First-principles data

## antiperovskite Ca3SnO (Pm-3m)
DFT (PBEsol) results
mean atomic volume: 21.7 Å³/atom
measured: volume 22.59 Å³/atom (diffraction)